First-principles data

Calculations on Ba2Pt3RhO12 in R-3m, no. 166 with r²SCAN yield a ΔHf of -1.18 eV atom⁻¹.

Calculations on NaMgGa(SO4)3 in R3c, no. 161 with r²SCAN yield a ΔHf of -1.86 eV atom⁻¹.

With r²SCAN, we obtain for BaPbGeO4 in P212121, no. 19 a ΔHf of -2.15 eV atom⁻¹.

Calculations on C28H14F10N4 in P-1, no. 2 with r²SCAN+rVV10 yield a ΔHf of -0.27 eV atom⁻¹.

With r²SCAN+rVV10, we obtain for CsSrYCl6 in P312, no. 149 a ΔHf of -2.69 eV atom⁻¹.

With r²SCAN+rVV10, we obtain for SrAlI in R3m a ΔHf of -1.06 eV atom⁻¹.

With r²SCAN, we obtain for ScPd4Zn5 in P4/mmm, no. 123 a ΔHf of -0.54 eV atom⁻¹.

With r²SCAN+rVV10, we obtain for Ra2Sr2Sb2O in I4/mmm, no. 139 a ΔHf of -1.81 eV atom⁻¹.

With r²SCAN, we obtain for Ac2MgHfO6 in P21/c, no. 14 a ΔHf of -3.63 eV atom⁻¹.

With r²SCAN, we obtain for BaSr2WN4 in Pbca, no. 61 a ΔHf of -1.20 eV atom⁻¹.

Calculations on Ca2CoSbO6 in P21/m with r²SCAN+U yield a ΔHf of -2.30 eV atom⁻¹.

With r²SCAN+rVV10, we obtain for alpha-CsPbI3 in Pm-3m, no. 221 a ΔHf of -1.14 eV atom⁻¹. Experiment gives CsPbI3 (Pnma) a formation enthalpy of -538.9 kJ/mol (solution calorimetry in DMSO).

Calculations on SrCu3Ge in P4/nmm, no. 129 with r²SCAN yield a ΔHf of -0.20 eV atom⁻¹.

With r²SCAN+U, we obtain for Li5Ni3Ti2O10 in P-1, no. 2 a ΔHf of -2.26 eV atom⁻¹.

Calculations on Rb3YCl6 in C2/c, no. 15 with r²SCAN+rVV10 yield a ΔHf of -2.52 eV atom⁻¹.

Calculations on C4H10Bi in P21/c with r²SCAN+rVV10 yield a ΔHf of -0.08 eV atom⁻¹.

With r²SCAN+rVV10, we obtain for CsCd5Cl11 in C2/m, no. 12 a ΔHf of -1.49 eV atom⁻¹.

Calculations on Li2CuPtO4 in P2/m, no. 10 with r²SCAN+U yield a ΔHf of -1.35 eV atom⁻¹.

With r²SCAN, we obtain for ordered Ba0.75Ca0.25Ga in C2/m, no. 12 a ΔHf of -0.40 eV atom⁻¹.

With r²SCAN, we obtain for Ir2AuZn3 in Cmmm, no. 65 a ΔHf of -0.24 eV atom⁻¹.

Calculations on Sc6Si5 in Ibam, no. 72 with r²SCAN yield a ΔHf of -0.75 eV atom⁻¹.

Calculations on Rb3Ag2FeF9 in P-3m1 with r²SCAN+U yield a ΔHf of -2.40 eV atom⁻¹.

With r²SCAN+U, we obtain for Mg2CrTaO6 in P21/m, no. 11 a ΔHf of -2.90 eV atom⁻¹.

Calculations on Fe12CoGe3 in Pm-3m, no. 221 with r²SCAN yield a ΔHf of -0.03 eV atom⁻¹.

Calculations on UTaB4 in P6/mmm, no. 191 with r²SCAN yield a ΔHf of -0.78 eV atom⁻¹.

Calculations on PdAu2In4 in R-3m with r²SCAN yield a ΔHf of -0.35 eV atom⁻¹.

Calculations on Ba2InNbO6 in P4/mmm, no. 123 with r²SCAN yield a ΔHf of -2.84 eV atom⁻¹.

Calculations on LiAuF2 in R-3m with r²SCAN yield a ΔHf of -1.99 eV atom⁻¹.

With r²SCAN, we obtain for NaCrHfS4 in P2/m, no. 10 a ΔHf of -1.51 eV atom⁻¹.

With r²SCAN, we obtain for Ti2Ta4Nb in P-1, no. 2 a ΔHf of 0.04 eV atom⁻¹.

Calculations on Cr2Cu3Sb4 in P63/mmc with r²SCAN yield a ΔHf of 0.04 eV atom⁻¹.

Calculations on Ra2MnSi2O7 in P-421m with r²SCAN+U yield a ΔHf of -3.07 eV atom⁻¹.